[PBE0@PBE] ordered HfS₀.₂₅Se₁.₇₅ (Cm, monoclinic): calculated band gap = 1.70 eV
[LAK] AgCdVO4 (Pnma), -1.2% uniaxial strain along [001]: hole mass (harmonic mean over directions) = 2.823 m_e
[SCAN] orthorhombic osmium diboride, under 8 GPa pressure: density of states within about 0.2 eV of the Fermi level = 0.178 states/eV per atom
[LDA] Sr2ZrHfO6 (I4/m) (remark: doubtful: it includes the strain energy of another functional's geometry): formation energy = -3.76 eV/atom
[GGA-PBE] rubidium mercury chromium germanide (Rb₃HgCr₂Ge₂) (Pmmn, orthorhombic): largest spin moment on one atom = 3.760 μB
[GGA-PBEsol] Hf₃N₈Si₃ (C2, monoclinic): lattice constant a = 9.241 Å, lattice constant b = 7.334 Å, lattice constant c = 6.577 Å, density = 7.537 g/cm³, mean distance to the nearest neighbour = 1.798 Å, β of the conventional cell = 133.7 °
[GGA-PBEsol] anti-PbCl2-type caesium selenide, starting from the orthorhombic Pnma phase: calculated smallest direct gap = 1.925 eV
[r²SCAN] intermetallic RuCoAl₂ (P4/mmm, tetragonal): volume = 12.3 Å³/atom
[r²SCAN] calcium cobalt iridium oxide (Ca₃CoIrO₆) (C2/c, monoclinic): magnetic moment = 0.36 μB/atom
[PET-OMat-S (machine-learned potential)] tantalum tungsten nitride (Ta₄WN₅) (P6̄m2, hexagonal), uniaxial [0001] strain of +2%, laterally clamped: energy relative to the unstrained cell = 8.855 meV/atom, uniaxial stress, positive in tension = 12.70 GPa
[PET-MAD-S 1.6 (machine-learned potential)] Co3S4 (Fd-3m), +1% biaxial strain in the (001) plane: volume = 14.3 Å³/atom [observed: unstrained Co3S4 (Fd-3m): volume 14.91 Å³/atom (diffraction)]
[GGA-PBEsol] rubidium gold selenide (RbAuSe) (Cmcm, orthorhombic), (100) plane strained biaxially by +2.4%: hole mass (harmonic mean over directions) = 0.761 m_e, energy relative to the unstrained cell = 3.701 meV/atom, mean in-plane stress, positive in tension = 0.715 GPa
[GLLB-SC] indium monotelluride, two-dimensional crystal, biaxial in-plane strain ε = +1%: calculated smallest direct gap = 2.107 eV
[rev-vdW-DF2] lead zinc oxide (Pb₃ZnO₄) (Cm, monoclinic), with the lattice vectors of Sn₃ZnO₄: mean distance to the nearest neighbour = 2.207 Å, mean distance from the Pb site to its 4 nearest neighbours = 2.305 Å
[LDA] Ge2SSe (P21/m), +1.5% shear strain between [100] and [010]: hole mass (harmonic mean over directions) = 0.418 m_e, energy relative to the unstrained cell = 0.770 meV/atom, shear stress = 0.804 GPa
[GGA-PBE] intermetallic ZrZn₂Al (P4/mmm, tetragonal): elastic constant C13 = 60.66 GPa, elastic constant C33 = 165.3 GPa, elastic constant C44 = 75.15 GPa, Poisson's ratio (Hill average) = 0.222, longitudinal speed of sound in a polycrystal = 5.552 km/s, transverse speed of sound in a polycrystal = 3.319 km/s